Computed values

According to r²SCAN, from the Fermi surface, Zr2S3Cl (R-3m) has a ⟨ωp⟩ of 2.51 eV.

According to DFT-r2SCAN, YNiZnSi2 (P4/nmm) has a mean atomic volume of 15.7 A^3/atom.

According to G0W0@r²SCAN, Hf2CN (R-3m) has a G0W0 quasiparticle lifetime of electrons 2 eV above the Fermi level of 9.5 fs, an electron inelastic mean free path λ at 2 eV in the G0W0 approximation of 9.5 nm, an electron inelastic mean free path λ at 5 eV in the G0W0 approximation of 1.5 nm, a G0W0 quasiparticle lifetime of holes 2 eV below the Fermi level of 21.6 fs and a G0W0 hole inelastic mean free path at 2 eV of 14.5 nm.

At the r²SCAN, intrinsic part, bands filled at 300 K level, Ta9IrSb2 (P4_2/mmc) shows a spin Hall conductivity (r2SCAN) of -1071 ħ/e S/cm and a SHC for spin along the spin-current direction (r2SCAN) of 219 ħ/e S/cm.

According to r²SCAN+rVV10, TlBi2 (P6/mmm) has a mean atomic volume of 31.2 A^3/atom.

According to PBE0, RbSc2TaO6 (R-3) has a static k value of 13.8.

At the DFT-r2SCAN level, Sc15Ti16N32 (P-4m2) shows a mean atomic volume of 10.4 A^3/atom.

According to DFT-HSE06, Zn2BeSe2Br2 (P-42_1m) has a mean atomic volume of 32.8 A^3/atom.

According to DFT-HSE06, Ga7AlSb4As4 (P2) has a theoretical bandgap of 1.22 eV.

According to DFT-r2SCAN, CsGaSBr2(010) surface (P-1) has an ionization potential of 5.95 eV.

At the DD-r²SCANH with spin-orbit coupling level, zinc-blende GaN shows an excess of the smallest direct bandgap over the fundamental bandgap at the DD-r2SCANH level of 0.00 eV.

Experimentally, WO3 (P21/c) has an electronic permittivity of 5 (300 K). According to DFT-r2SCAN, WO3 (P31m) has an electronic dielectric permittivity εel (r2SCAN meta-GGA) of 4.74.

At the DFT-r2SCAN level, MgTaVIr3Sb3 (Cm) shows a density ρ of 11.37 g/cm³, a decomposition energy (negative if stable) of 4 meV/atom and a cohesive energy Ec of 5.41 eV per atom.

According to DFT-r2SCAN, Zr2TiAu4 (I4mm) has a maximum atomic magnetic moment μ_max of 0.78 μ_B, a saturation magnetization of 0.02 T, a magnitude of the spin polarization at the Fermi level of 11 % and an energy of the lowest non-ferromagnetic order relative to the ferromagnetic state of -21.7 meV per magnetic atom.

At the DFT-PBEsol level, the (111) surface of Zr3RuC (P4/mmm) shows an electron work function of 3.53 eV.

According to DFT-r2SCAN, Zn2VN3 (Imm2) has a rigidity modulus of 69 GPa and an E of 182 GPa.

At the DFT-r2SCAN level, LiAl4 (Cmmm) shows an E_f of -0.05 eV per atom.

At the DFT-r2SCAN level, Be4TeO7 (P63mc) shows a compression modulus of 201 GPa.

According to HSEsol, NaCdAs (Pbca) has a theoretical direct band gap of 0.06 eV, a density ρ of 5.31 g/cm³ and a decomposition energy (negative if stable) of 31 meV/atom.

Experiment gives Ag3In (alloy, P63/mmc) a Young's modulus of 82.3 GPa (303 K, nanoindentation). At the r²SCAN+rVV10 level, α′-Ag3In (Pm-3m) shows a rigidity modulus of 24 GPa and an E of 68 GPa.

At the AMSET without the carriers' screening of phonons (r²SCAN's bands fitted to HSE06's, with spin-orbit coupling) level, RaTaNbSe4 (Pbcm) (temperature: 600, bands: hse06, carriers: holes, doping: 19) shows a Seebeck coefficient calculated with AMSET at 600 K and a hole concentration of 10¹⁹ cm⁻³ of 378 μV/K, a (S²σ)_max for hole doping (AMSET, T = 600 K) of 14.5 μW/(cm K²), a maximum p-type power factor along the best axis at 600 K from AMSET of 20.0 μW/(cm K²), an AMSET peak σS² along the most favorable axis divided by σS² along the least favorable axis at equal p-type doping and 600 K of 2.2 and a dimensionless figure of merit at 600 K, optimized over hole concentration, for an assumed phonon thermal conductivity of 0.67.

In experiments on Bi2O2(TeO3) (Aem2), the band gap is 3.21 eV. At the QSGW level, Bi2O2(TeO3) (Aem2) shows a lowest direct quasiparticle bandgap at the QSGW level of 4.50 eV.

At the r²SCAN+rVV10 level, CdAl2SiN4 (Pmn2_1) shows a density ρ of 4.70 g/cm³, a decomposition energy (negative if stable) of 24 meV/atom and a cohesive energy Ec of 5.31 eV per atom.

Measurements on Nb2Ge (phase not stated) find a band gap of 0 eV (a metal, no gap). According to DFT-r2SCAN, Nb2Ge (Pmmn) has a theoretical bandgap of 0.00 eV.